{"formula": "TaW(010)", "sg": "Cmmm", "case": "d_slab = 13.8 Å", "xc": "MACE-MPA-0 (machine-learned potential)", "E_surf [J m⁻²]": 2.78}
{"formula": "rutile SnO2", "sg": "P42/mnm", "case": "(001) surface, 4.8 Å film", "xc": "HSE06@PBE", "ionization energy [eV]": 7.62, "measured": "SnO2 (P42/mnm): ionisation energy = 7.9 eV"}
{"formula": "MgO", "sg": "Fm-3m", "xc": "DFT (PBEsol)", "mean electronic dielectric constant ε_∞": 3.164, "mean long-wavelength refractive index": 1.779, "birefringence Δn (n_e − n_o)": 0.000, "measured": "electronic permittivity = 2.95 (rocksalt, single crystal, 295 K, infrared reflectance), refractive index = 1.74 (periclase, visible light)"}
{"formula": "TaW6Mo", "sg": "R-3m", "case": "neutral Mo-on-W antisite (next to 3 Mo, 1 Ta and 4 W), 32-atom supercell, referenced to the pure elements", "xc": "DFT (r2SCAN)", "E_form [eV]": -0.03}
{"formula": "ThCu2Si2", "sg": "I4/mmm", "case": "neutral Cu-on-Si antisite, 25 atoms per supercell", "xc": "DFT (PBEsol)", "average DOS within approximately ±0.4 eV of the Fermi level [states/eV per atom]": 0.298}
{"formula": "Rb2BiAsO6", "sg": "Fm-3m", "xc": "DFT (PBEsol)", "remark": "doubtful", "incompressibility [GPa]": 75}
{"formula": "O3-NaRuO2(11-20)", "case": "d_slab = 4.7 Å", "xc": "DFT (r2SCAN)", "work function Φ [eV]": 2.81}
{"formula": "HgZn4S5", "sg": "R3m", "xc": "DFT (PBEsol)", "cell length a [Å]": 3.846, "length of lattice vector c [Å]": 47.70}
{"formula": "PdNiGe2", "sg": "Pmn21", "xc": "DFT (PBEsol)", "cell length a [Å]": 3.518, "b-axis lattice constant [Å]": 5.537, "length of lattice vector c [Å]": 5.979, "crystallographic density D_x [g/cm^3]": 8.850, "mean nearest-neighbor separation [Å]": 2.406, "min. internuclear distance [Å]": 2.398}
{"formula": "MoP (molybdenum phosphide)", "sg": "P3m1", "case": "neutral P vacancy, 36 atoms per supercell", "xc": "DFT (PBE)", "average DOS within approximately ±0.4 eV of the Fermi level [states/eV per atom]": 0.526}
{"formula": "ZrSiO4 (zirconium silicate)", "sg": "I41/amd", "xc": "DFT (PBEsol)", "remark": "doubtful", "cell length a [Å]": 6.616, "measured": "a = 6.6, c = 5.98 Å (zircon, single crystal, high (undamaged) zircon)"}
{"formula": "Hf2TiC3", "sg": "I4/mmm", "case": "neutral interstitial H atom, 30 atoms per supercell", "xc": "DFT (PBEsol)", "displacement d_max of the most displaced host atom [Å]": 0.124}
{"formula": "NbSSe", "sg": "P-6m2", "xc": "PBE+D3(BJ)", "remark": "doubtful", "average DOS within approximately ±0.4 eV of the Fermi level [states/eV per atom]": 0.686}
{"formula": "Th3Co3SnPb2", "sg": "Amm2", "xc": "AM05", "remark": "doubtful: it includes the strain energy of another functional's geometry", "formation energy from the elements [eV/atom]": -0.38}
{"formula": "In2Al8P5Sb5", "sg": "Cm", "xc": "HSE06@PBE", "computed bandgap [eV]": 1.11}
{"formula": "MoPb2", "sg": "P6222", "xc": "SevenNet-l3i5 (machine-learned potential)", "remark": "doubtful: it relaxed to a cell whose proportions differ from the given one's by over 8%", "average volume per atom [Å³ per atom]": 23.6}
{"formula": "HfTiN2", "sg": "P-3m1", "xc": "DFT (r2SCAN)", "average DOS within approximately ±0.4 eV of the Fermi level [states/eV per atom]": 0.363}
{"formula": "Al2PAs(11-20)", "sg": "R3m", "case": "d_slab = 3.9 Å", "xc": "vdW-DF-cx", "ionization energy [eV]": 5.71}
{"formula": "Pt5NiSi3(010)", "sg": "Amm2", "case": "d_slab = 22.5 Å", "xc": "DFT (r2SCAN)", "average DOS within approximately ±0.2 eV of the Fermi level [states/eV per atom]": 0.219}
{"formula": "NiBr2", "sg": "R-3m", "case": "sheet, 2 layers", "xc": "PBE+D3(BJ)", "maximum local spin moment [μ_B]": 1.369}
{"formula": "HfSnS2Se2", "case": "2D sheet", "xc": "DFT (PBE)", "remark": "doubtful", "work function Φ [eV]": 6.30}
{"formula": "CaPbMo2O8", "sg": "I-4", "case": "Cl atom occupying an O lattice site (site 1 of 2), 12.5% Cl-doped", "xc": "PBE+U", "total spin magnetic moment of the cell [μ_B]": 1, "maximum local spin moment [μ_B]": 0.882}
{"formula": "Si2GeSn", "sg": "Pmm2", "case": "neutral Sn-on-Si antisite (next to 2 Si and 2 Sn), under +2% of biaxial strain in the (001) plane ({001} on the underlying tetragonal axes), 32-atom cell, from the pure elements", "xc": "PET-OMAD-S (machine-learned potential)", "E_form [eV]": 0.08}
{"formula": "GaBP2", "sg": "P-4m2", "case": "(100) surface, 15.8 Å film", "xc": "DFT (PBE)", "E_vac − E_CBM [eV]": 4.65}